Simulation summary

With r2SCAN meta-GGA, we obtain for green phase BaTm$_2$CuO$_5$ a lattice constant a of 12.007 Å, a b lattice parameter of 5.594 Å and a length of lattice vector c of 7.043 Å. In experiments on BaTm2CuO5 (Pnma), a = 12.095, b = 5.6, c = 7.06 Å (diffraction, on the paper's own axes). With PBE0, we obtain for alpha-Sc a Sc spin moment of 0.47 μ_B.